Computed values

Pb2MgS2Se (space group P-3m1) ((0001)-plane biaxial strain: +2%) was studied in SevenNet-l3i5 (machine-learned potential), where its energy relative to the unstrained cell equals 4.960 meV/atom and its mean in-plane stress, positive in tension equals 1.566 GPa.
Within LDA, MoFeB2 (space group I41md) is found to have a density of states within about 0.2 eV of the Fermi level of 0.544 states/eV per atom, a spin polarisation near the Fermi level of -31.23 % and a largest spin moment on one atom of 1.573 μB.
GaAlNP (space group R3m) (at 5 GPa) was studied in PBE, where its lowest optical phonon at the zone centre (negative if imaginary) equals 115.4 cm⁻¹.
Within PET-OMat-S (machine-learned potential), CdMg6Se3Te4 (space group R3m) is found to have a bulk modulus of 38 GPa.
Within PBEsol, V2W3 (space group C2/m) is found to have a density of states within about 0.2 eV of the Fermi level of 0.634 states/eV per atom.
LaMn2Li3 (space group P6/mmm) was studied in PBEsol, where its net magnetic moment equals 0.00 μB/atom.
BaSrZr2O6 (space group Amm2) (started as Amm2) was studied in PBE, where its mean electron effective mass equals 0.53 m_e.
berndtite (SnS2) (space group P-3m1) ((0001)-plane biaxial strain: -3.6%) was studied in PBE+D3(BJ) (remark: without LO-TO splitting), where its highest zone-center phonon frequency equals 361 cm-1. In experiments on unstrained SnS2 (P-3m1), the highest zone-centre phonon is 339 cm⁻¹ (single crystal, room-temperature far-infrared reflectivity).
A free-standing 2D crystal of WSeS was studied in PBE, where its mean in-plane Young's modulus of the sheet equals 126.7 N/m.
Within PBE+SOC, ordered ZnSn0.5Si0.5O3 (space group R3) ((0001) plane strained biaxially by +2.4%, remaining dimensions unchanged) is found to have a calculated band gap of 2.04 eV.
CsMnCl3 (space group R-3m) (uniaxial strain ∥ [1-100]: -1.5%) was studied in PBE (remark: not the ground state), where its net magnetic moment equals 1.00 μB/atom.
Within r²SCAN, rutile GeO2 ((001)-plane biaxial strain: +1.5%) is found to have a volume of 9.5 Å³/atom. In the lab, unstrained GeO2 (P42/mnm) shows a volume of 9.26 Å³/atom (diffraction).
ordered Ga0.5Al0.5P (space group P3m1) (uniaxial strain ∥ [0001]: +1.6%, transverse dimensions constant) was studied in PET-MAD-S 1.6 (machine-learned potential), where its energy relative to the unstrained cell equals 2.786 meV/atom and its uniaxial stress, positive in tension equals 2.736 GPa.
AuBi4 (space group Ccce) was studied in LDA, where its volume equals 28.7 Å³/atom.
PtTi (space group P213) was studied in r²SCAN, where its volume equals 16.2 Å³/atom. In experiments on PtTi (Pm-3m), the volume is 16.26 Å³/atom (diffraction).
Hf2Zr2NbN5 (space group I4/mmm) ((110) plane strained biaxially by +2%, remaining dimensions unchanged) was studied in PBE, where its mean distance to the nearest neighbour equals 2.253 Å, its shortest distance from N to its first shell of neighbours equals 2.222 Å and its longest distance from N to its first shell of neighbours equals 2.394 Å.
Ni (space group Fm-3m) (uniaxial strain ∥ [001]: -0.8%) was studied in LDA, where its net magnetic moment equals 0.61 μB/atom. When unstrained Ni (fcc, Fm-3m) is measured, the saturation moment per atom is 0.6 μB.
TaCoNiSi2 (space group I-4m2) was studied in PBEsol, where its density of states within about 0.2 eV of the Fermi level equals 0.642 states/eV per atom.
Within MS2, a free-standing 2D crystal of BiSbS3 is found to have an ionization energy of 5.96 eV.
Within Stillinger-Weber (force field), Hg7SeSTe5 (space group Cm) ((001)-plane biaxial strain: -0.75%) is found to have a volume of 31.2 Å³/atom.
Within EAM (force field), Co2Cu3 (space group R-3m) is found to have a bulk modulus of 140 GPa.
RbAlSiO4 (space group P63) (+3% uniaxial strain along [11-20], other dimensions held) was studied in PBE, where its energy relative to the unstrained cell equals 4.041 meV/atom and its uniaxial stress, positive in tension equals 3.007 GPa.
Within RPBE, Ag3FBr2 (space group P-3m1) is found to have an elastic constant C13 of 29.65 GPa, an elastic constant C33 of 30.30 GPa and an elastic constant C44 of 8.31 GPa.
Within r2SCAN+D3(BJ)-ATM, WSeTe (space group P63mc) is found to have a volume of 23.1 Å³/atom.
Fe3Co3Pt2 (space group Pmmm) (uniaxial strain ∥ [100]: +2.25%) was studied in rSCAN, where its density of states within about 0.2 eV of the Fermi level equals 0.761 states/eV per atom, its spin polarisation near the Fermi level equals -64.83 % and its largest spin moment on one atom equals 3.036 μB.
Within LDA, ordered MgGe0.5Si0.5N2 (space group Pc) (uniaxial strain ∥ [100]: +2.25%, transverse dimensions constant) is found to have a calculated smallest direct gap of 3.721 eV.
Within Tersoff (force field), GeSi2 (space group P-3m1) ((0001)-plane biaxial strain: +1%) (remark: without LO-TO splitting) is found to have a highest zone-center phonon frequency of 514 cm-1.
Ga4NSb3 (space group Amm2) (at the lattice parameters of In4NSb3) was studied in LDA, where its mean distance to the nearest neighbour equals 2.379 Å.
Within HSE06@PBE, GaAlN2 (space group P3m1) (+1.5% biaxial strain in the (10-10) plane) is found to have a calculated smallest direct gap of 3.636 eV.
A free-standing 2D crystal of HfNBr was studied in PBE0@PBE, where its calculated band gap equals 3.98 eV.
Cu4BN2Cl (space group P4/mmm) was studied in HSEsol, where its calculated band gap equals 0.38 eV.
Within PBEsol, NiAs-type SnCu (uniaxial strain ∥ [0001]: +1%) (remark: without LO-TO splitting) is found to have a highest zone-center phonon frequency of 226 cm-1.